Simulation summary

When AgLaSe2 in No. 10 is calculated with PET-OMat-S (machine-learned potential), the VRH shear modulus G is 16.53 GPa, the polycrystalline Young's modulus (Hill) is 43.69 GPa, the Hill-averaged Poisson ratio is 0.322, the longitudinal sound speed in the polycrystalline material is 3.304 km s⁻¹, the polycrystalline transverse sound velocity is 1.695 km s⁻¹ and the Debye temperature (elastic) is 183.6 K.
We ran LDA on BaLiSH in No. 129 and found that its effective mass of electrons is 0.40 mₑ.
When Cd2SSe in No. 8 is calculated with r2SCAN, the formation energy per atom is -0.79 eV atom⁻¹.
We ran N12 on Cu2YGaSe4 in I-42m (remark: doubtful) and found that its hole conductivity effective mass (directional harmonic mean) is 0.711 mₑ.
We ran HLE16 on BiLuLi2Te4 in No. 10 and found that its theoretical band gap Eg is 1.80 eV.
We ran r2SCAN on n = 2 Ruddlesden–Popper Ti2Sr3O7 (+1.6% equibiaxial strain in (001)) and found that its theoretical min. direct gap is 2.564 eV.
We ran LAK on AlCuSiO4 in No. 74 (remark: doubtful: it includes the strain energy of another functional's geometry) and found that its formation energy per atom is -2.31 eV atom⁻¹.
We ran LDA on SnSi4C5 in No. 44 and found that its hole conductivity effective mass (directional harmonic mean) is 0.589 mₑ.
When HfSr2O4 in No. 55 is calculated with SevenNet-l3i5+D3(BJ) (machine-learned potential), the average volume per atom is 14.8 Å3/atom.
We ran HISS+SOC on CaAu2SiSe2Te2 in No. 5 (remark: doubtful: the cell's symmetry or starting geometry may have kept it from a lower structure) and found that its theoretical band gap Eg is 0.96 eV.
We ran PBEsol on ZnLiRbF6 in No. 149 (in the unit cell of RbLiHgF6) (remark: without LO-TO splitting) and found that its highest phonon wavenumber at q = 0 (without LO–TO splitting) is 444 1/cm.
We ran PBEsol on Pb5S4Te in No. 156 and found that its second-order elastic constant C44 is 6.96 GPa.
When Al3In2P5 in No. 119 (2 GPa) is calculated with r2SCAN, the average volume per atom is 22.0 Å3/atom.
When AgBSe2 in No. 122 is calculated with TASK (remark: doubtful), the hole conductivity effective mass (directional harmonic mean) is 0.453 mₑ.
We ran HSE06 on InAu5 in No. 123 (remark: without LO-TO splitting) and found that its highest phonon wavenumber at q = 0 (without LO–TO splitting) is 152 1/cm.
When Ta6Nb in R-3 is calculated with PBEsol (remark: without LO-TO splitting), the highest phonon wavenumber at q = 0 (without LO–TO splitting) is 167 1/cm.
When CdAgLaP2 in No. 156 is calculated with HSEsol, the theoretical min. direct gap is 1.448 eV.
We ran PBEsol on IrB (iridium monoboride) in No. 129 and found that its 300 K lattice-scattering resistivity in the basal plane is 11.86 μΩ cm, its phonon contribution to the c-axis resistivity at 300 K is 29.71 μΩ cm, its dimensionless electron–phonon coupling λel-ph is 0.340 and its mean free path of electrons at 300 K is 8.237 nm.
When ZnTe (zinc telluride) in No. 194 is calculated with OFR2, the average volume per atom is 23.0 Å3/atom. When ZnTe (F-43m) is measured, the volume is 28.08 Å³/atom (diffraction).
We ran PBEsol on IrRbSe2 in No. 166 and found that its hole conductivity effective mass (directional harmonic mean) is 0.732 mₑ, its VRH shear modulus G is 34.81 GPa, its polycrystalline Young's modulus (Hill) is 88.09 GPa, its second-order elastic constant C11 is 146.5 GPa and its second-order elastic constant C12 is 43.46 GPa.
When Zn2BC2 in No. 139 is calculated with optB86b-vdW, the D(E) averaged from about 0.2 eV below to about 0.2 eV above EF is 0.148 states/eV per atom.
We ran HSE06 on NiCuSb2 in P-3m1 (-2% biaxial strain in the (11-20) plane) and found that its average volume per atom is 17.8 Å3/atom. When unstrained NiCuSb2 (P-3m1) is measured, the volume is 18.26 Å³/atom (diffraction).
We ran MACE-MPA-0 (machine-learned potential) on Ti2Sn2Te3SSe4 in P1 and found that its average volume per atom is 34.0 Å3/atom.
When Pd3NiPt4Si4 in No. 121 is calculated with PBEsol, the average volume per atom is 13.9 Å3/atom.
When Al3NiHf2 in No. 166 is calculated with PET-OMat-S (machine-learned potential), the lowest optical phonon frequency at Γ (imaginary shown as negative) is 106.9 1/cm.
When In4AuSb5 in R3m is calculated with r2SCAN, the average volume per atom is 33.8 Å3/atom.
When pyrite ferrous disulfide in No. 205 (5 GPa) is calculated with PBEsol, the theoretical band gap Eg is 0.21 eV.
We ran SG4 on Ca3BaSe4 in No. 123 (6 GPa) and found that its theoretical band gap Eg is 1.42 eV.
We ran SCAN on WMoSi2C4 in P3m1 (+2% uniaxial strain along [0001], other dimensions held) and found that its D(E) averaged from about 0.2 eV below to about 0.2 eV above EF is 0.398 states/eV per atom.
When PbAu in No. 11 is calculated with PET-OMat-S (machine-learned potential), the average volume per atom is 25.1 Å3/atom.
When CsCl2 in No. 12 (in the unit cell of CsBr2) is calculated with HSE06, the theoretical band gap Eg is 4.24 eV.
We ran PBEsol+D3(BJ) on BeBa2N2 in No. 139 and found that its average volume per atom is 19.1 Å3/atom.